Calculated properties

rock-salt MgS / optB88-vdW / volume: 17.7 Å³/atom [experimental value: volume = 17.61 Å³/atom (diffraction)]
CaF₃K fluoroperovskite (Pm-3m, cubic) / MS2 / volume: 17.5 Å³/atom
4H hexagonal Ag, at 5 GPa / r²SCAN / volume: 16.6 Å³/atom [experimental value: Ag (P63/mmc) at ambient pressure: volume = 18.04 Å³/atom (diffraction)]
SeZn, ε_biax = -2% in the (001) plane / AM05 / volume: 22.8 Å³/atom [experimental value: unstrained SeZn (F-43m): volume = 22.76 Å³/atom (diffraction)]
rhombohedral CTiZr (R3m, rhombohedral) / SevenNet-l3i5 (machine-learned potential) / volume: 15.6 Å³/atom
cubic MgTe (F-43m, cubic) / PBEsol / volume: 33.3 Å³/atom [experimental value: MgTe (P63mc): volume = 33.00 Å³/atom (diffraction)]
orthorhombic Al₃NP₂ (Imm2, orthorhombic) / PET-OMat-S (machine-learned potential) / volume: 16.8 Å³/atom
trigonal BeSe₂Zn (P3m1, trigonal) / PBE / volume: 20.5 Å³/atom
sudburyite (PdSb), ε_biax = +3% in the (0001) plane / PET-OMAD-S (machine-learned potential) / volume: 20.8 Å³/atom [experimental value: unstrained PdSb (P63/mmc): volume = 20.10 Å³/atom (diffraction)]
CdTe, ε_biax = +2.4% in the (001) plane / PET-OMAD-S (machine-learned potential) / volume: 34.7 Å³/atom [experimental value: unstrained CdTe (F-43m): volume = 34.01 Å³/atom (diffraction)]
rhombohedral Cu₂GaO₄Sc (R-3m, rhombohedral), SL with (m, n) = (2, 2) / MACE-MPA-0 (machine-learned potential) / volume: 12.4 Å³/atom
cubic Rb₂Se / PET-OMat-S+D3(BJ) (machine-learned potential) / volume: 42.5 Å³/atom [experimental value: volume = 42.97 Å³/atom (diffraction)]